{"formula": "PtAu", "sg": "P-6m2", "case": "(11-20) surface, 7.0 Å film", "xc": "GGA-PBEsol", "γ_surf [J m⁻²]": 1.7}
{"formula": "WMoN2 (10-10) surface", "sg": "P-3m1, #164", "case": "9.8 Å thick", "xc": "GGA-PBE", "remark": "doubtful: it includes the strain energy of another functional's geometry", "γ_surf [J m⁻²]": 2.0}
{"formula": "CoNiCu (11-20) surface", "sg": "P3m1, #156", "case": "6.3 Å thick", "xc": "SevenNet-0 (machine-learned potential)", "γ_surf [J m⁻²]": 1.9}
{"formula": "Zn2SeS (11-20) surface", "sg": "P3m1, #156", "case": "7.8 Å thick", "xc": "r²SCAN", "γ_surf [J m⁻²]": 0.4}
{"formula": "MoAg (010) surface", "sg": "P21/m, #11", "case": "6.1 Å thick", "xc": "GGA-PBE", "remark": "doubtful: it includes the strain energy of another functional's geometry", "γ_surf [J m⁻²]": 1.8}
{"formula": "TaMoO4 (001) surface", "sg": "P21/c, #14", "case": "5.0 Å thick", "xc": "GGA-PBEsol", "remark": "doubtful: it includes the strain energy of another functional's geometry", "γ_surf [J m⁻²]": 1.6}
{"formula": "zincblende MgTe (110) surface", "case": "16.1 Å thick", "xc": "GGA-PBE", "γ_surf [J m⁻²]": 0.3}
{"formula": "NiAs-type SnCu (10-10) surface", "sg": "P63/mmc, #194", "case": "10.7 Å thick", "xc": "LDA", "remark": "doubtful: it includes the strain energy of another functional's geometry", "γ_surf [J m⁻²]": 1.0}
{"formula": "body-centered cubic Mo (111) surface", "case": "4.5 Å thick", "xc": "GGA-PBEsol", "γ_surf [J m⁻²]": 3.3, "experimental value": "Mo (Im-3m): mean surface energy 3 J/m²"}
{"formula": "AuGa", "sg": "Pnma", "case": "(001) surface, 6.5 Å film", "xc": "PET-OMAD-S (machine-learned potential)", "γ_surf [J m⁻²]": 0.9}
{"formula": "alpha-Zr", "sg": "P63/mmc", "case": "(10-10) surface, 11.0 Å film", "xc": "GGA-PBE", "remark": "doubtful: it includes the strain energy of another functional's geometry", "γ_surf [J m⁻²]": 1.7, "experimental value": "Zr (α (hcp), P63/mmc): mean surface energy 1.9 J/m²"}
{"formula": "CoNiB2 (010) surface", "sg": "Amm2, #38", "case": "8.6 Å thick", "xc": "GGA-PBEsol", "γ_surf [J m⁻²]": 3.1}
{"formula": "YSc4N5 (100) surface", "sg": "C2/m, #12", "case": "4.7 Å thick", "xc": "GGA-PBE", "γ_surf [J m⁻²]": 3.0}
{"formula": "α-GeTe", "sg": "R3m", "case": "(11-20) surface, 6.3 Å film", "xc": "LDA", "γ_surf [J m⁻²]": 0.5}
{"formula": "W2MoGeSi5", "sg": "Cm", "case": "(010) surface, 6.8 Å film", "xc": "PET-OMAD-S (machine-learned potential)", "γ_surf [J m⁻²]": 2.1}
{"formula": "W2Mo5 (001) surface", "sg": "C2/m, #12", "case": "10.5 Å thick", "xc": "r²SCAN+SOC", "remark": "doubtful: it includes the strain energy of another functional's geometry", "γ_surf [J m⁻²]": 3.4}